Simulation summary

When B2 IrAl (Pm-3m) is calculated with SCAN, the energy of formation is -1.20 eV per atom. Measurements on it find a formation enthalpy of -185.5 kJ/mol (powder, direct synthesis calorimetry). When Au3Cu5In8 (P-3m1) is calculated with r²SCAN (remark: doubtful: it includes the strain energy of another functional's geometry), the energy of formation is -0.11 eV per atom.